C5H6N2OS (P21/c): calculated and measured properties

### Volume
| source | value | notes |
|---|---|---|
| r2SCAN+rVV10 | 9.89 Å³/atom | calculated |
| measured | 9.91 Å³/atom | 10 K, diffraction |